Calculated properties

Crystal & Symmetry & System & observed & Theory & Remark & Result \\
\hline
Pt2AuIn & P4/mmm & - & - & HSE06 hybrid DFT & without LO-TO splitting & highest optical phonon frequency at Γ 169 cm^-1 \\
FrCsAgGaCl$_6$ & F-43m & - & - & DFT (PBEsol) & - & bulk modulus B$_0$ 34 GPa \\
Ta$_3$VNb$_2$Ru$_2$ & Fmmm & - & - & r2SCAN meta-GGA & - & V–neighbour distance averaged over the 8 closest atoms 2.757 Å \\
NbW$_3$ & P4/mmm & - & - & DFT (PBEsol) & - & Debye temperature from elastic constants 365.1 K \\
PbSnO$_3$ & Pnma & - & - & r2SCAN meta-GGA & - & softest optical mode frequency at q = 0 (negative if unstable) -43.06 cm^-1 \\
PbSi2Ge3 & P3m1 & - & - & DFT-LDA & - & softest optical mode frequency at q = 0 (negative if unstable) 27.35 cm^-1 \\
Ti$_2$Ni & I4/mcm & - & - & DFT (PBEsol) & - & softest optical mode frequency at q = 0 (negative if unstable) 137.9 cm^-1 \\
phi-AgIn2 & I4/mcm & -4.5% biaxial strain in the (110) plane, other dimensions held & unstrained AgIn2 (C16, I4/mcm): band gap = 0 eV (a metal, no gap) & HSE06 hybrid DFT & - & theoretical E$_{gap}$ 0.00 eV \\
Sc$_4$InSnC$_2$ & P-6m2 & - & - & HSE06 hybrid DFT & - & volume per atom 18.3 Å^3/atom \\
CsRb$_5$Au$_2$Br$_4$ & C2/m & -1.5% biaxial strain in the (001) plane, other dimensions held & - & DFT (PBEsol) & - & strain energy 1.638 meV/atom; average of the two in-plane principal stresses (tension taken as positive) -0.438 GPa \\
kesterite Li$_2$CuPS$_4$ & - & - & - & DFT (PBEsol) & - & elastic modulus C$_{33}$ 61.64 GPa; elastic modulus C$_{44}$ 30.13 GPa; highest phonon frequency at q = 0 for the cell used in the calculation 505.4 cm^-1; Poisson's ratio ν$_H$ in the Hill approximation 0.325; longitudinal sound velocity v$_l$ (polycrystalline) 5.243 km s⁻¹; polycrystalline transverse sound velocity 2.669 km s⁻¹ \\
NiAl & P213 & - & NiAl (Pm-3m): volume = 11.96 Å³/atom (diffraction) & DFT-LDA & - & volume per atom 11.7 Å^3/atom \\